First-principles data

[PBE] half-Heusler HfPtGe (remark: without LO-TO splitting): highest zone-center phonon = 177 cm⁻¹
[PBEsol] La2NiSiO6 (P4/mmm) (remark: not the ground state): density of states within about 0.2 eV of the Fermi level = 0.159 states/eV per atom, spin polarisation near the Fermi level = -58.09 %, largest spin moment on one atom = 0.413 μB
[EAM (force field)] CoAl3 (#221), -2.4% [111] uniaxial strain: volume = 14 Å³ per atom
[PBEsol] Ru4GeP (#99): volume = 14 Å³ per atom
[PBEsol] Ga4PAsSb2 (#8), biaxially strained by -1.6% in the (001) plane: lattice constant a = 13.42 Å, lattice constant b = 4.061 Å, lattice constant c = 7.212 Å, density = 5.382 g/cm³, mean distance to the nearest neighbour = 2.444 Å, shortest distance from As to its first shell of neighbours = 2.439 Å
[WC] CoNiGeSi (#99) (remark: doubtful): density of states within about 0.2 eV of the Fermi level = 0.489 states/eV per atom
[PBE+D3(BJ)] zirconium ditelluride (#164), using the PtTe2 cell parameters: elastic constant C44 = 74.96 GPa, Drude plasma energy (mean over directions) = 3.392 eV, Drude plasma energy (in the basal plane) = 3.733 eV, Drude plasma energy (along c) = 2.577 eV, resistivity times mean free path, ρλ (mean over directions) = 21.20 10⁻¹⁶ Ω m², resistivity times mean free path, ρλ (in the basal plane) = 17.90 10⁻¹⁶ Ω m²
[PBE+D3] tin disulfide, 2D sheet, ε_biax = +1% in plane: electron effective mass = 0.36 electron masses
[MACE-MPA-0 (machine-learned potential)] Hf5ZrC2N4 (P-3m1): bulk modulus = 273 GPa
[PBEsol] Ba3HfZrO7 (#107): volume = 16 Å³ per atom
[RPBE] SrRh2 (#227) (remark: without LO-TO splitting): highest zone-center phonon = 207 cm⁻¹
[SevenNet-l3i5 (machine-learned potential)] lanthanum tantalate (#115) (remark: without LO-TO splitting): highest zone-center phonon = 631 cm⁻¹; vs experiment: LaTaO4 (P21/c): highest zone-centre phonon = 832 cm⁻¹ (polycrystal, 97.5% dense, infrared reflectivity fit)